Simulation summary

Task: estimate the DFT (PBE) result for ordered Ga0.5Al0.5P (space group P-4m2, No. 115) (-1% biaxial strain in the (001) plane).
Answer: average volume per atom 20.6 A^3/atom

Task: estimate the SevenNet-0 (machine-learned potential) result for LaYO3 (lanthanum yttrium oxide) (space group P3m1, No. 156).
Answer: average volume per atom 15.3 A^3/atom

Task: estimate the RPBE result for ordered ZnS0.75Se0.25 (space group P3m1, No. 156).
Answer: average volume per atom 21.8 A^3/atom

Q: What does r2SCAN meta-GGA give for NbMo (space group Cmmm, No. 65) (-1.5% biaxial strain in the (100) plane)?
A: The average volume per atom is 16.4 A^3/atom.

Task: estimate the DFT (PBEsol) result for Ge2Bi2Se5 (space group Cm, No. 8).
Answer: average volume per atom 26.5 A^3/atom

Q: What does PET-MAD-S 1.6 (machine-learned potential) give for ordered Hf0.25Ti0.75Si (space group Pm, No. 6)?
A: The average volume per atom is 15.4 A^3/atom.

Q: What does PET-OMAD-S (machine-learned potential) give for RbKTiCl6 (space group F-43m) (+0.5% uniaxial strain along [001])?
A: The average volume per atom is 26.4 A^3/atom.

Q: What does MACE-MPA-0 (machine-learned potential) give for Hf3GeO8 (space group Cmmm, No. 65)?
A: The average volume per atom is 10.5 A^3/atom.

Task: estimate the LAK result for TiNi15Al4 (space group P4/mmm) (+1.5% biaxial strain in the (110) plane).
Answer: average volume per atom 11.7 A^3/atom

Q: What does PET-OMAD-S (machine-learned potential) give for hollandite KIr4O8 (space group I4/m, No. 87) (-3% biaxial strain in the (001) plane)?
A: The average volume per atom is 11.4 A^3/atom.
When unstrained KIr4O8 (I4/m) is measured, the volume is 12.23 Å³/atom (110 K, diffraction).

Task: estimate the DFT (PBE) result for berlinite (aluminum orthophosphate) (space group P3_121, No. 152).
Answer: average volume per atom 13.7 A^3/atom
Experiment gives it a volume of 12.86 Å³/atom (diffraction).

Q: What does WC give for cubic HfO2 (space group Fm-3m)?
A: The average volume per atom is 10.7 A^3/atom.
In experiments on HfO2 (Fm-3m), the volume is 11.15 Å³/atom (diffraction).

Task: estimate the PET-MAD-S 1.6+D3(BJ) (machine-learned potential) result for ordered MoSe1.5Te0.5 (space group P3m1, No. 156) (-0.75% uniaxial strain along [0001]).
Answer: average volume per atom 21.7 A^3/atom

Task: estimate the PET-OMat-S (machine-learned potential) result for SrFePt (space group Imma, No. 74) (+2.4% uniaxial strain along [100]).
Answer: average volume per atom 19.7 A^3/atom

Task: estimate the Tersoff (force field) result for ordered Si0.375Ge0.625 (space group Pmm2, No. 25) (-1.5% biaxial strain in the (100) plane).
Answer: average volume per atom 21.1 A^3/atom

Q: What does DFT (PBEsol) give for Ni (space group Im-3m)?
A: The average volume per atom is 10.4 A^3/atom.
Experimentally, Ni (Fm-3m) has a volume of 10.94 Å³/atom (293 K, diffraction).